Crystal, Space group, Theory, Remark, Average volume per atom [Å^3/atom], experiment
Ag2Pt3Cu3, R-3m, EAM (force field), -, 13.9, -
FePbO3, "R-3, #148", rVV10, doubtful, 14.7, -
La3NiBi, "R-3m, #166", r²SCAN, -, 31.9, -
SrAu2Al, "Cmcm, #63", PBEsol, -, 23.1, -
CoPt4Ni4, "I4/mmm, #139", PBEsol, -, 12.7, -
Cs2MgPbAsP, "Pmm2, #25", PET-MAD-S 1.6 (machine-learned potential), -, 33.6, -
KLiCdO2, "C2/m, #12", PBEsol, -, 15.1, -
CoPt2Ni, R-3m, PET-OMat-S (machine-learned potential), -, 13.5, -
Zr6RuIn2, "P-62m, #189", HSE06, -, 21.9, -
Au9CuAg2, "Cmmm, #65", HSE06, -, 17.1, -
Cu2Ag2TiTe4, C2, GAM, -, 29.6, -
YTaN2O, "Pmc2_1, #26", HSE06, -, 12.2, -
Fe2Co3Pt4, "C2/m, #12", CHGNet 0.3.0 (machine-learned potential), -, 13.3, -
wurtzite LiBr, P63mc, PBEsol+D3, -, 23.7, LiBr (Fm-3m): volume 20.81 Å³/atom (diffraction)
CaPdAgZn, "R3m, #160", r²SCAN+SOC, -, 20.7, -
Sc4BiTe3, Cmmm, PBEsol, -, 24.9, -
Hf2MoSi2, P4/mbm, PET-OMat-S (machine-learned potential), -, 16.7, -
germanium monoxide, "Pca2_1, #29", r²SCAN+rVV10, -, 15.7, -
ordered Ag2Te0.5Se1.5S, "Cm, #8", PET-OMat-S (machine-learned potential), -, 21.3, -
ordered CdS0.4Se0.6, "R3m, #160", PBEsol, -, 26.7, -
Ti4Mo2NiRh, "P4/mmm, #123", PBEsol, -, 14.3, -
ZnHgSe2, Cm, PBEsol, -, 25.4, -
NaHoS2, "R-3m, #166", PBEsol, not the ground state, 21.9, "volume 22.39 Å³/atom (293 K, diffraction)"
Na2ZnPH, P21/m, r²SCAN+D3(BJ)-ATM, -, 16.6, -